rhombohedral TiNa2TeO6 [R3], (0001) plane strained biaxially by -1.6% by HSE06 => computed smallest direct gap 4.720 eV, energy relative to the unstrained cell 6.275 meV/atom, mean in-plane stress, positive in tension -5.128 GPa
hexagonal Al5C3N [P6_3mc], (10-10) plane strained biaxially by +1.5% by GW (G₀W₀@PBEsol) => computed smallest direct gap 2.444 eV
monoclinic Au3Li3H4F2 [Cm] by HSE06 => computed smallest direct gap 1.752 eV
Cs2InBiIBr5 [P1] by MS-B86bl => computed smallest direct gap 0.813 eV
orthorhombic ordered Ba0.5Ca0.5SnO3 [Imm2] by PBEsol => computed smallest direct gap 1.897 eV
scheelite-type yttrium orthovanadate [I4_1/a] by HSE06 => computed smallest direct gap 4.398 eV; vs experiment: YVO4 (I41/amd): band gap 3.8 eV
Sc2S2Se [R-3m] by HSE06+D3 => computed smallest direct gap 3.345 eV
trigonal Ta3NaCs2O9 [P-3m1] by DD-r2SCANH => computed smallest direct gap 3.804 eV
AsCl2Br [P1] by HSE06+D3 => computed smallest direct gap 4.148 eV
triclinic PTeS2 [P1] by evGW@r2SCAN => computed smallest direct gap 2.211 eV
orthorhombic ordered AlP0.5Sb0.5 [Pmc2_1] by GLLB-SC => computed smallest direct gap 1.693 eV
rhombohedral BiZn3Sr3As2H3 [R3], 7.5 GPa by r2SCAN+D3(BJ)-ATM => computed smallest direct gap 1.761 eV
trigonal magnesium antimonide [P-3m1], under uniaxial strain of +1% in the [0001] direction by PBE0 => computed smallest direct gap 2.376 eV
rhombohedral HfSnO3 [R3m] by LDA => computed smallest direct gap 2.733 eV
rhombohedral ordered Cd0.25Zn0.75S [R3m], 3 GPa by OFR2 => computed smallest direct gap 1.783 eV; vs experiment: Cd0.25Zn0.75S (alloy, P63mc): band gap 3.2 eV (film, optical absorption)
Hf3PbO8 [Immm], -2% biaxial strain in the (001) plane by optB86b-vdW => computed smallest direct gap 1.759 eV
tetragonal AlBN2 [P-4m2], (110) plane strained biaxially by -0.75% by BLYP => computed smallest direct gap 3.311 eV
trigonal ordered RbLaS0.5Se1.5 [P3m1] by DD-r2SCANH => computed smallest direct gap 4.183 eV
Sn3SSe5 [R3], +2.4% shear strain between [1-100] and [11-20] by LDA => computed smallest direct gap 0.658 eV; vs experiment: unstrained Sn3SSe5 (alloy, P-3m1): optical gap 1.41 eV (300 K, piezoreflectance)
CsYIn2I4Br2 [P1] by HLE17 => computed smallest direct gap 2.739 eV
orthorhombic Mg2CdSeTe2 [C222] by DD-r2SCANH => computed smallest direct gap 2.059 eV
tetragonal zinc gallium telluride [P-42m] by DD-r2SCANH => computed smallest direct gap 1.532 eV; vs experiment: ZnGa2Te4 (defect chalcopyrite, I-4): band gap 1.35 eV (298 K, structure uncertain)
cubic BaKAs [F-43m] by WC => computed smallest direct gap 1.266 eV
monoclinic ordered Fr2Se0.5S2.5 [Cm] by DD-RSH-CAM => computed smallest direct gap 3.374 eV